Calculated properties

r2SCAN predicts that Bi2O2Se (bismuth oxyselenide) (I4/mmm) has a volume of 18.7 Å³/atom. In the lab, it shows a volume of 18.49 Å³/atom (diffraction).
r2SCAN gives Pd5Ni4 (Immm) (spins alternating (100) planes) a volume of 13.3 Å³/atom.
HSE03 gives W2 Zr3 (I4/mmm) (-0.8% uniaxial deformation along [001]) a volume of 19.8 Å³/atom.
PBEsol predicts that FeBi2PbO6 (R3) has a volume of 14.1 Å³/atom.
PBEsol gives Au1 Cu1 In2 Pb4 (P3m1) a volume of 26.2 Å³/atom.
HSE06+D3 predicts that C20H8S2 (P21/c) (at 4 GPa) has a volume of 9.1 Å³/atom. Measurements on C20H8S2 (P21/c) at ambient pressure find a volume of 10.75 Å³/atom (173 K, diffraction).
PBEsol gives O6 Pb2 Zr1 (P-3m1) a volume of 12.1 Å³/atom.
r2SCAN predicts that Sr2W2N5 (C2/m) has a volume of 15.6 Å³/atom.
AM05 gives ordered Nb3Al0.5Ga0.5 (Pm-3) a volume of 17.0 Å³/atom.
PBEsol predicts that Cd1 Ir7 (Fm-3m) has a volume of 14.5 Å³/atom.
PBEsol gives CoPtPdNi (P2/m) a volume of 12.9 Å³/atom.
r2SCAN gives Pd4 Sn1 U1 (F-43m) (remark: doubtful) a volume of 18.2 Å³/atom.
MACE-MPA-0 (machine-learned potential) predicts that La1 Te2 Tl1 (R-3m) has a volume of 38.9 Å³/atom.
PET-OMat-S (machine-learned potential) predicts that Co1 Ta1 Ti2 (I4/mmm) has a volume of 15.4 Å³/atom.
AM05 predicts that Ag1 Mo1 Nb2 Ru4 (P4/mmm) (-3% isotropic strain within the (001) plane) has a volume of 14.9 Å³/atom.
PBEsol gives N3 Nb1 V1 Zr1 (Imm2) (-1.6% isotropic strain within the (001) plane) a volume of 10.2 Å³/atom.
PBEsol gives Pb2CrWO6 (Fm-3m) (+0.8% uniaxial strain along [110]) a volume of 12.1 Å³/atom.
r2SCAN gives LiO2 (lithium superoxide) (P42/mnm) a volume of 9.5 Å³/atom. Measurements on LiO2 (Fm-3m) find a volume of 8.59 Å³/atom (diffraction).
EAM (force field) predicts that Ta6Al7 (R-3m) (-1% uniaxial strain along [11-20]) has a volume of 17.5 Å³/atom.
r2SCAN gives Ca2 O8 Si3 (C2/m) (+0.5% isotropic strain within the (001) plane) a volume of 10.5 Å³/atom.
AM05 gives Ag1 Pd1 Pt1 Zn1 (I4/mmm) a volume of 14.7 Å³/atom.
PET-OMat-S (machine-learned potential) gives Ag2 S2 Sn1 Te1 (Imm2) a volume of 27.9 Å³/atom.
PET-OMat-S (machine-learned potential) gives O4 Ru2 Yb1 (P2/m) a volume of 12.7 Å³/atom.
PET-OMAD-S (machine-learned potential) predicts that C9 Si2 Sn1 (P-4m2) has a volume of 8.6 Å³/atom.